Simulation summary

PET-MAD-S 1.6 (machine-learned potential) run on Ti2MoZr6N3 (space group C2/m) finished: lowest Γ-point phonon frequency excluding acoustic modes (imaginary reported as negative) = 84.56 1/cm
HSE run on AgAl2Ba (space group #166) finished: density of states within about 0.2 eV of the Fermi energy = 0.635 states/eV per atom, Fermi-surface average of v_F = 4.795 10⁵ m/s
r²SCAN run on TlTaF6 (space group R-3m) (remark: without LO-TO splitting) finished: highest optical phonon frequency at Γ = 687 1/cm
GGA-PBEsol run on Cd4SnSe5 (space group I4/mmm), -1% uniaxial strain along [110] finished: density of states within about 0.2 eV of the Fermi energy = 0.190 states/eV per atom, elastic strain energy = 0.609 meV/atom, applied uniaxial stress (σ > 0 for tension) = -0.897 GPa
PET-OMat-S (machine-learned potential) run on HfInIr2 (space group #123) finished: average volume per atom = 17.2 Å3/atom
evGW0@PBEsol run on AsCoO4 (space group #12), under an applied pressure of 2 GPa finished: calculated E_g (direct) = 2.905 eV
TM run on AlB2-type B2V finished: average volume per atom = 7.7 Å3/atom; vs experiment: volume 7.82 Å³/atom (diffraction)
PET-OMat-S (machine-learned potential) run on Hf2Ni3Pt3Zn3Zr (space group #44) finished: average volume per atom = 15.5 Å3/atom
r²SCAN run on IrNiGeSi (space group Pmn21) finished: electrical resistivity at 300 K = 44.2 μΩ-cm
r²SCAN run on I4Sc2Se (space group #139) finished: density of states within about 0.2 eV of the Fermi energy = 1.096 states/eV per atom
HSE run on O6P2Pd (space group #53), +3% strain along [100], no Poisson relaxation finished: calculated E_g (direct) = 3.902 eV, elastic strain energy = 6.015 meV/atom, applied uniaxial stress (σ > 0 for tension) = 4.519 GPa
M06-SX run on Mg3O4Zn (space group #166) finished: calculated band gap E_g = 5.73 eV